{"compound": "montroydite (HgO)", "space_group": "Pnma", "system": "+3.38% shear strain between [100] and [001]", "method": "rVV10", "remark": "without LO-TO splitting", "ω_max(Γ) [cm⁻¹]": 534}
{"compound": "Cd2ZnS2Te", "space_group": "P3m1", "method": "r²SCAN", "formation energy from the elements [eV per atom]": -0.66}
{"compound": "Rb4HI3", "space_group": "Cmmm", "method": "HSE06", "calculated band-gap energy [eV]": 4.20}
{"compound": "Sc5FeSe6", "space_group": "P-31m", "method": "PET-OMat-S (machine-learned potential)", "remark": "not the ground state", "compression modulus [GPa]": 74}
{"compound": "W3MoS7O", "space_group": "Pm", "method": "LDA", "remark": "doubtful: it includes the strain energy of another functional's geometry", "excess enthalpy over a mechanical mixture of Pmm2 W3MoS8 and Pmm2 W3MoO8 [meV atom⁻¹]": 36.21}
{"compound": "Cs2Rb2CdP2", "space_group": "R-3m", "method": "PET-MAD-S 1.6 (machine-learned potential)", "modulus of rigidity (Hill average) [GPa]": 5.16, "E_VRH [GPa]": 13.82, "single-crystal elastic constant C11 [GPa]": 21.44, "single-crystal elastic constant C12 [GPa]": 11.33, "single-crystal elastic constant C13 [GPa]": 9.45, "single-crystal elastic constant C33 [GPa]": 25.81}
{"compound": "BaCaSi", "space_group": "Pnma", "method": "r²SCAN", "remark": "without LO-TO splitting", "ω_max(Γ) [cm⁻¹]": 230}
{"compound": "RbLi2As", "space_group": "R-3m", "method": "PBEsol", "single-crystal elastic constant C13 [GPa]": 0.42, "single-crystal elastic constant C33 [GPa]": 35.35, "single-crystal elastic constant C44 [GPa]": 5.27, "Poisson's ratio (Hill)": 0.216}
{"compound": "CaHfGeO5", "space_group": "C2/c", "system": "+1% biaxial strain in the (001) plane", "method": "PBEsol", "E_strain [meV atom⁻¹]": 1.659, "average in-plane stress (σxx + σyy)/2 (tensile > 0) [GPa]": 1.989}
{"compound": "Al4NP2As", "space_group": "Pmm2", "system": "+0.5% uniaxial strain along [001]", "method": "r2SCAN+D3(BJ)-ATM", "remark": "doubtful", "average ε∞": 7.698, "n∞ (orientational average)": 2.775}
{"compound": "BeZn3SeTe3", "space_group": "Pmm2", "method": "vdW-DF3-opt2", "mean atomic volume [A^3/atom]": 25.4}
{"compound": "Ag2InGaO4", "space_group": "R-3m", "system": "1 + 1 superlattice", "method": "M06-HF", "calculated band-gap energy [eV]": 9.50}
{"compound": "Ta2NbWRu2", "space_group": "Cmmm", "method": "HSEsol", "near-Fermi-level density of states (DOS, window half-width ≈ 0.2 eV) [states/eV per atom]": 0.378}
{"compound": "TiSiC2", "space_group": "R3m", "method": "LDA (VWN)", "calculated direct gap Eg,dir [eV]": 1.324}
{"compound": "BaZnGa2Al", "space_group": "I-4m2", "method": "BEEF-vdW", "formation energy from the elements [eV per atom]": -0.37}
{"compound": "ZrSe3", "space_group": "P21/m", "method": "SCAN+rVV10", "mean atomic volume [A^3/atom]": 24.1, "lab value": "volume = 23.74 Å³/atom (diffraction)"}
{"compound": "SbI3Br2Cl6", "space_group": "P-1", "system": "at 3 GPa", "method": "r2SCAN+D3(BJ)", "cell length a [Å]": 6.782, "length of lattice vector b [Å]": 6.741, "lattice parameter c [Å]": 7.458, "calculated density [g cm⁻³]": 4.354, "mean distance to the closest neighbouring atom [Å]": 2.460, "min. Br–1NN distance [Å]": 2.491}
{"compound": "ReNb2S2Se4", "space_group": "P3m1", "method": "rVV10", "remark": "without LO-TO splitting", "ω_max(Γ) [cm⁻¹]": 354}
{"compound": "CoAg2SnSe4", "space_group": "I-4", "method": "PBEsol", "remark": "not the ground state", "calculated density [g cm⁻³]": 5.946, "mean distance to the closest neighbouring atom [Å]": 2.426, "cell length a [Å]": 5.891, "lattice parameter c [Å]": 11.41, "mean distance between the cobalt site and the 4 closest atoms [Å]": 2.322}
{"compound": "PbCd3Se4", "space_group": "Cm", "method": "vdW-DF3-opt2", "mean atomic volume [A^3/atom]": 29.2}
{"compound": "Cu2ZnSnSe3S", "space_group": "Cm", "method": "r²SCAN", "average bond length from S to its 4 closest atoms [Å]": 2.348, "average bond length from Se to its 4 closest atoms [Å]": 2.470}
{"compound": "KTlO2", "space_group": "P63/mmc", "method": "r²SCAN", "formation energy from the elements [eV per atom]": -1.18}
{"compound": "C15b MgLaNi4", "method": "r²SCAN", "mean atomic volume [A^3/atom]": 14.8}
{"compound": "Ba2HfS2Se2", "space_group": "I4/mmm", "method": "HSE06", "calculated direct gap Eg,dir [eV]": 1.444}